Compound, Symmetry, Case, Theory, Remark, Result, expt.
Mg2LaSi2, P4/mmm, -, HSE, -, DOS near EF (about ±0.2 eV) 0.266 states/eV per atom, -
HgYOSe, C2, -, GGA-PBEsol, -, mean atomic volume 20.6 Å³ per atom, -
Ca3AuAl3Ge2, P-62m, -, PET-OMat-S (machine-learned potential), -, E_form -0.63 eV atom⁻¹, -
CO2, R-3c, at 3 GPa, r2SCAN+D3(BJ), without LO-TO splitting, ω_max(Γ) 2427 1/cm, "CO2 (alpha-CO2 (cubic), Pa-3): highest zone-centre phonon 2344 cm⁻¹ (film, 65 K, infrared transmission spectroscopy)"